Calculated properties

Formula & Case & measured & Method & Calculated largest Eg near the Fermi energy [eV] & Calculated HOMO-LUMO gap [eV] \\
\hline
beta-AgAlO₂ & substitutional P on the Al site (P_Al), 1 of 8 replaced & undoped AgAlO2 (Pna21): band gap = 2.95 eV (powder) & DD-r2SCANH & 2.211 & 0.000 \\